Computed values

When Ge1 O4 Si1 (space group Cmmm) is calculated with rigid-ion Morse (force field), the volume per atom is 8.9 Å³ per atom.

When Hf2 O10 Zr3 (space group R$\bar{3}$m) is calculated with TPSS, the volume per atom is 11.0 Å³ per atom.

When HfNiSi2 (space group Pmm2) (at 5 GPa) is calculated with PET-MAD-S 1.6 (machine-learned potential), the volume per atom is 14.2 Å³ per atom.

As measured, unstrained Br6 K2 Se1 (Fm-3m) has a volume of 30.91 Å³/atom (diffraction). When Br6 K2 Se1 (space group Fm$\bar{3}$m) (-1% equibiaxial strain in (001)) is calculated with DFT (PBEsol), the volume per atom is 30.5 Å³ per atom.

When Ga3 Ru5 (space group Cmmm) is calculated with DFT (PBE), the volume per atom is 14.1 Å³ per atom.

When Ge1 Pt2 Si1 Ti2 (space group P$\bar{4}$m2) is calculated with DFT (PBE), the volume per atom is 17.5 Å³ per atom.

Experimentally, unstrained Sb2 Se1 Te2 (R-3m) has a volume of 30.32 Å³/atom (302 K, diffraction). When Sb2 Se1 Te2 (space group R3m) (+0.8% equibiaxial strain in (0001)) is calculated with PBE+D3(BJ), the volume per atom is 29.7 Å³ per atom.

We ran DFT (PBEsol) on GaAlAs2 (space group P-4m2) and found that its volume per atom is 22.8 Å³ per atom.

When Ba1 Hf1 O6 Sn1 Sr1 (space group F$\bar{4}$3m) (ε_[110] = -0.75%, uniaxial) is calculated with DFT (PBEsol), the volume per atom is 13.8 Å³ per atom.

We ran SevenNet-l3i5 (machine-learned potential) on Cd5ZnS5Se (space group P2) (+1.5% uniaxial strain along [001]) and found that its volume per atom is 25.7 Å³ per atom.

When Se4 Te2 Ti3 (space group P$\bar{3}$m1) is calculated with PBE+D3(BJ), the volume per atom is 22.0 Å³ per atom.

We ran DFT (PBE) on Ge1 O6 Ti2 (space group C222) and found that its volume per atom is 19.2 Å³ per atom.

We ran r2SCAN meta-GGA on C5 Ge1 Si2 (space group Cm) and found that its volume per atom is 9.5 Å³ per atom.

When Co1 Ni1 Si4 (space group R$\bar{3}$m) is calculated with DFT (PBE), the volume per atom is 13.0 Å³ per atom.

When Cd1 Se2 Zn1 (space group P3m1) is calculated with DFT (PBEsol), the volume per atom is 25.3 Å³ per atom.

As measured, Al1 F3 (R-3c) has a volume of 10.90 Å³/atom (diffraction). We ran BLYP on Al1 F3 (space group Pm$\bar{3}$m) and found that its volume per atom is 12.5 Å³ per atom.

When Ag1 O2 Y1 (space group P$\bar{6}$m2) (initial space group P$\bar{6}$m2) is calculated with DFT (PBE), the volume per atom is 16.3 Å³ per atom.

Measurements on YP (Fm-3m) find a volume of 22.57 Å³/atom (diffraction). We ran PET-OMAD-S (machine-learned potential) on NaCl-type YP and found that its volume per atom is 22.0 Å³ per atom.

When Bi1 Li2 Nb1 O6 (space group R$\bar{3}$) is calculated with SevenNet-l3i5 (machine-learned potential), the volume per atom is 11.7 Å³ per atom.

We ran r2SCAN meta-GGA on Al2 P1 Sb1 (space group R3m) (pressure: 4 GPa) and found that its volume per atom is 23.5 Å³ per atom.

When Al6 Co1 Cu1 (space group P$\bar{6}$m2) (pressure: 2.5 GPa) is calculated with LAK, the volume per atom is 14.3 Å³ per atom.

We ran DFT (PBEsol) on Ag1 Cu1 Sn2 (space group P$\bar{6}$m2) and found that its volume per atom is 20.3 Å³ per atom.

We ran DFT (PBEsol) on H3 Mg3 Sb1 (space group Pm$\bar{3}$m) and found that its volume per atom is 20.2 Å³ per atom.

We ran WC on O6 Sr2 Ti1 Zr1 (space group P4mm) and found that its volume per atom is 13.0 Å³ per atom.

When CdHfP2 (space group R3m) (at 1 GPa) is calculated with MACE-MPA-0 (machine-learned potential) (remark: doubtful: it relaxed to a cell whose proportions differ from the given one's by over 8%), the volume per atom is 25.7 Å³ per atom.

When Br1 Cl1 I2 In4 (space group Cm) (pressure: 0.5 GPa) is calculated with PET-OMat-S (machine-learned potential), the volume per atom is 34.9 Å³ per atom.

We ran rev-vdW-DF2 on ZrSnS3Se (space group P3m1) and found that its volume per atom is 23.6 Å³ per atom.

When Ge2 S3 Se1 (space group P3m1) is calculated with PBE+D3(BJ), the volume per atom is 20.1 Å³ per atom.

In experiments on NbN (P-6m2), the volume is 10.44 Å³/atom (diffraction). When WC-type NbN (space group P$\bar{6}$m2) is calculated with DFT (PBE), the volume per atom is 10.9 Å³ per atom.

When Ba1 Mn2 Sb2 (space group I4/mmm) (ε_[110] = +1.2%, uniaxial) is calculated with DFT (PBEsol) (remark: not the ground state), the volume per atom is 24.8 Å³ per atom.

When Ge2 O10 Si3 (space group C2) (+1% equibiaxial strain in (001)) is calculated with rigid-ion Morse (force field), the volume per atom is 24.1 Å³ per atom.

When Nb1 S8 W3 (space group P$\bar{6}$m2) is calculated with PBE+D3(BJ), the volume per atom is 17.6 Å³ per atom.